Simulation summary

Task: estimate the r2SCAN+SOC result for ZnSnSb2 [I-42d].
Answer: mean atomic volume 31.6 Å³/atom

Q: What does DFT-PBEsol give for Mg1 S3 Se2 Zn4 [R3m, no. 160]?
A: The mean atomic volume is 21.1 Å³/atom.

Q: What does rigid-ion Morse (force field) give for O2 Sr1 Zn1 [Cmcm, no. 63]?
A: The mean atomic volume is 13.9 Å³/atom.
Experimentally, O2 Sr1 Zn1 (Pnma) has a volume of 13.90 Å³/atom (diffraction).

Task: estimate the DFT-PBEsol result for As4 B3 Ga1 [P-3m1, no. 164].
Answer: mean atomic volume 15.9 Å³/atom

Q: What does DFT-PBEsol give for Rb2Ag2TiSe4 [C222]?
A: The mean atomic volume is 27.8 Å³/atom.

Q: What does DFT (LDA) give for La1 Si1 Zn1 [P-6m2, no. 187] (+3% biaxial strain in the (0001) plane)?
A: The mean atomic volume is 22.1 Å³/atom.

Q: What does MS2 give for Ca1 Cl4 Cs1 Rb1 [I4mm, no. 107]?
A: The mean atomic volume is 34.7 Å³/atom.

Task: estimate the WC result for ScGa3Al2N6 [P-4m2].
Answer: mean atomic volume 11.8 Å³/atom

Q: What does DFT-r2SCAN give for Ge6 Ta2 W1 [C222, no. 21]?
A: The mean atomic volume is 15.7 Å³/atom.

Q: What does DFT-HSE06 give for Al1 Ga4 Sb5 [I-4, no. 82]?
A: The mean atomic volume is 29.0 Å³/atom.

Task: estimate the BLYP result for antifluorite Mg<sub>2</sub>C (-1.5% biaxial strain in the (001) plane).
Answer: mean atomic volume 13.3 Å³/atom

Q: What does BEEF-vdW give for Cu1 Nb1 Ru2 W2 [P4mm, no. 99]?
A: The mean atomic volume is 15.2 Å³/atom.

Task: estimate the DFT-HSE06 result for Ba2 Be1 N2 [I4/mmm, no. 139].
Answer: mean atomic volume 20.3 Å³/atom

Task: estimate the DFT-PBEsol result for Br1 Fr2 I3 Tl2 [Pm, no. 6] (+2% uniaxial strain along [001]).
Answer: mean atomic volume 47.3 Å³/atom

Q: What does DFT (LDA) give for Cu4 In1 La1 [F-43m, no. 216]?
A: The mean atomic volume is 15.9 Å³/atom.

Task: estimate the PET-OMat-S (machine-learned potential) result for Fe1 Ga2 Te4 [P-42m, no. 111] (remark: not the ground state).
Answer: mean atomic volume 31.1 Å³/atom

Task: estimate the r2SCAN+rVV10 result for cubic perovskite CaFeO<sub>3</sub> [Pm-3m, no. 221].
Answer: mean atomic volume 10.4 Å³/atom

Task: estimate the SevenNet-l3i5 (machine-learned potential) result for Ge1 O8 Sn3 [P-4m2, no. 115] (at 2.5 GPa).
Answer: mean atomic volume 13.2 Å³/atom

Q: What does DFT-HSE06 give for CaTi2O5 [C2] (remark: doubtful: the cell isn't fully relaxed)?
A: The mean atomic volume is 11.8 Å³/atom.

Task: estimate the rVV10 result for Ga2 S1 Se1 [P2/m, no. 10].
Answer: mean atomic volume 24.2 Å³/atom

Task: estimate the DFT-PBEsol result for Ge4 S1 Se2 Sn2 Te3 [Cm, no. 8].
Answer: mean atomic volume 25.3 Å³/atom

Task: estimate the PET-MAD-S 1.6+D3(BJ) (machine-learned potential) result for F6 K2 Pb1 Sn1 [Pm, no. 6].
Answer: mean atomic volume 19.7 Å³/atom

Q: What does DFT-r2SCAN give for Hg1 I4 In1 Sn1 Tl1 [Cm, no. 8]?
A: The mean atomic volume is 39.3 Å³/atom.

Task: estimate the DFT-r2SCAN result for Sr2AlNbO6 [Fm-3m] (+1.5% uniaxial strain along [111]).
Answer: mean atomic volume 11.9 Å³/atom

Q: What does MACE-MPA-0 (machine-learned potential) give for Pb4 Se2 Te3 Zn1 [R3m, no. 160]?
A: The mean atomic volume is 32.0 Å³/atom.

Q: What does DFT-r2SCAN give for Ta5Fe [Cmmm]?
A: The mean atomic volume is 16.6 Å³/atom.

Task: estimate the r2SCAN+D3(BJ)-ATM result for Hf3 N1 O1 [R3m, no. 160].
Answer: mean atomic volume 13.8 Å³/atom

Task: estimate the DFT-HSE06 result for Br1 Cl5 Li2 Sr2 [P1, no. 1].
Answer: mean atomic volume 26.7 Å³/atom

Task: estimate the AM05 result for Cu2 Ti1 [Cmcm, no. 63].
Answer: mean atomic volume 12.9 Å³/atom

Q: What does DFT-r2SCAN give for MgLa2Al [P4/mmm]?
A: The mean atomic volume is 29.6 Å³/atom.

Task: estimate the DFT-HSE06 result for Ba1 Mg1 Te2 [P4/mmm, no. 123].
Answer: mean atomic volume 36.3 Å³/atom

Q: What does PBEsol+D3 give for Ga2SiSe [I-42d] (-0.5% biaxial strain in the (100) plane)?
A: The mean atomic volume is 22.9 Å³/atom.